DFT-PBEsol gives trigonal BiAuPdSn (space group P3m1) (remark: without LO-TO splitting) a highest-frequency Γ mode without LO–TO splitting of 177 cm-1.

DFT-PBEsol predicts that a two-dimensional structure of GaTe (remark: without LO-TO splitting) has a highest-frequency Γ mode without LO–TO splitting of 283 cm-1.

DFT (LDA) gives rhombohedral AlInO3 (space group R3c) (remark: without LO-TO splitting) a highest-frequency Γ mode without LO–TO splitting of 694 cm-1.

EAM (force field) predicts that tetragonal TiWCu2 (space group P4mm) (remark: doubtful: it relaxed to a cell whose proportions differ from the given one's by over 8%; without LO-TO splitting) has a highest-frequency Γ mode without LO–TO splitting of 260 cm-1.

DFT-PBEsol predicts that rhombohedral ordered Hf0.5Zr0.5N (space group R3m) (remark: without LO-TO splitting) has a highest-frequency Γ mode without LO–TO splitting of 539 cm-1.

Experimentally, Cu2ZnSnSe4 (I-4) at ambient pressure has a highest zone-centre phonon of 236 cm⁻¹ (powder, Raman). DFT-PBEsol gives Cu2ZnSnSe4 (space group I-42m) (at 8 GPa) (remark: without LO-TO splitting) a highest-frequency Γ mode without LO–TO splitting of 266 cm-1.

DFT-r2SCAN predicts that TiSi (space group Cmmm) (+3% biaxial strain in the (001) plane) (remark: without LO-TO splitting) has a highest-frequency Γ mode without LO–TO splitting of 358 cm-1.

Experimentally, unstrained SiO2 (P42/mnm) has a highest zone-centre phonon of 966.2 cm⁻¹ (Raman). non-SCC DFTB (tight binding) gives beta-cristobalite SiO2 (space group Fd-3m) (ε_[111] = -1.2%, uniaxial) (remark: without LO-TO splitting) a highest-frequency Γ mode without LO–TO splitting of 1289 cm-1.

DFT-PBE predicts that orthorhombic ordered W0.5Mo0.5 (space group Cmmm) (-3.6% (001) biaxial strain, out-of-plane dimension fixed) (remark: without LO-TO splitting) has a highest-frequency Γ mode without LO–TO splitting of 273 cm-1.

PET-OMat-S (machine-learned potential) gives rhombohedral Zr2FePd3 (space group R-3m) (remark: without LO-TO splitting) a highest-frequency Γ mode without LO–TO splitting of 309 cm-1.

Experiment gives KNbO3 (R3m) a highest zone-centre phonon of 600 cm⁻¹ (A1(TO) frequency). DFT-PBEsol predicts that rhombohedral KNbO3 (remark: without LO-TO splitting) has a highest-frequency Γ mode without LO–TO splitting of 568 cm-1.

MACE-MPA-0 (machine-learned potential) gives ScSi2TaO8 (space group I-4m2) (remark: without LO-TO splitting) a highest-frequency Γ mode without LO–TO splitting of 998 cm-1.

MACE-MPA-0 (machine-learned potential) predicts that tetragonal Ba2ZrPbO6 (space group P4/mmm) (remark: without LO-TO splitting) has a highest-frequency Γ mode without LO–TO splitting of 634 cm-1.

PBE+D3(BJ) predicts that AlBNAs (space group P-6m2) (remark: without LO-TO splitting) has a highest-frequency Γ mode without LO–TO splitting of 961 cm-1.

PBEsol+D3(BJ) predicts that β-LiAl (remark: without LO-TO splitting) has a highest-frequency Γ mode without LO–TO splitting of 394 cm-1.

GFN1-xTB (tight binding) gives tetragonal GeSn2 (space group I-4m2) (remark: without LO-TO splitting) a highest-frequency Γ mode without LO–TO splitting of 226 cm-1.

PBEsol+D3(BJ) predicts that trigonal Na2LiF3 (space group P-3m1) (+2% (0001) biaxial strain, out-of-plane dimension fixed) (remark: without LO-TO splitting) has a highest-frequency Γ mode without LO–TO splitting of 513 cm-1.

As measured, unstrained MoP (P-6m2) has a highest zone-centre phonon of 409 cm⁻¹ (single crystal, Raman at room temperature). DFT-PBE predicts that MoP (space group P-6m2) (+2.4% biaxial strain in the (0001) plane, other dimensions held) (remark: without LO-TO splitting) has a highest-frequency Γ mode without LO–TO splitting of 376 cm-1.

SevenNet-0 (machine-learned potential) predicts that a two-dimensional structure of FeS (remark: without LO-TO splitting) has a highest-frequency Γ mode without LO–TO splitting of 395 cm-1.

When unstrained CoSi (B20 cubic, P213) is measured, the highest zone-centre phonon is 423.4 cm⁻¹ (single crystal, 40 K, inelastic neutron scattering). DFT-PBE predicts that B20 CoSi (space group P213) (+1% biaxial strain in the (001) plane, other dimensions held) (remark: without LO-TO splitting) has a highest-frequency Γ mode without LO–TO splitting of 411 cm-1.

PET-MAD-S 1.6 (machine-learned potential) gives trigonal HgZnSSe (space group P3m1) (+0.8% biaxial strain parallel to (0001)) (remark: without LO-TO splitting) a highest-frequency Γ mode without LO–TO splitting of 303 cm-1.

DFT-PBEsol gives tetragonal Pd5CaSe (space group P4/mmm) (remark: without LO-TO splitting) a highest-frequency Γ mode without LO–TO splitting of 237 cm-1.

MACE-MPA-0 (machine-learned potential) gives orthorhombic VIrSi2 (space group Pmc21) (remark: without LO-TO splitting) a highest-frequency Γ mode without LO–TO splitting of 414 cm-1.

Measurements on InP (zinc blende (B3), F-43m) find a highest zone-centre phonon of 306.9 cm⁻¹ (confocal micro-Raman). DFT-PBE gives rock-salt InP (space group Fm-3m) (remark: without LO-TO splitting) a highest-frequency Γ mode without LO–TO splitting of 151 cm-1.

DFT (LDA) gives orthorhombic ordered Ge0.125Si0.875 (space group Pmm2) (remark: without LO-TO splitting) a highest-frequency Γ mode without LO–TO splitting of 512 cm-1.

DFT-PBEsol predicts that rhombohedral ordered Mg0.5Zn0.5O (space group R-3m) (remark: without LO-TO splitting) has a highest-frequency Γ mode without LO–TO splitting of 535 cm-1.

Experiment gives unstrained KTaO3 (Pm-3m) a highest zone-centre phonon of 543 cm⁻¹ (powder, 300 K, infrared reflectivity). DFT-r2SCAN gives cubic KTaO3 (-1% biaxial strain parallel to (001)) (remark: without LO-TO splitting) a highest-frequency Γ mode without LO–TO splitting of 557 cm-1.

PET-MAD-S 1.6 (machine-learned potential) gives GeSi3C4 (space group Pmm2) (remark: without LO-TO splitting) a highest-frequency Γ mode without LO–TO splitting of 842 cm-1.

DFT-PBE gives B2 MgAu (space group Pm-3m) (-1.5% biaxial strain in the (111) plane) (remark: without LO-TO splitting) a highest-frequency Γ mode without LO–TO splitting of 207 cm-1.

PET-OMAD-S (machine-learned potential) predicts that Al4PAsSb2 (space group Cm) (remark: without LO-TO splitting) has a highest-frequency Γ mode without LO–TO splitting of 398 cm-1.

SevenNet-0 (machine-learned potential) gives rhombohedral La3AlO6 (space group R-3) (remark: without LO-TO splitting) a highest-frequency Γ mode without LO–TO splitting of 547 cm-1.

PET-OMAD-S (machine-learned potential) predicts that rhombohedral ordered Sn0.5Ge0.25Si0.25 (space group R3m) (at 0.5 GPa) (remark: without LO-TO splitting) has a highest-frequency Γ mode without LO–TO splitting of 358 cm-1.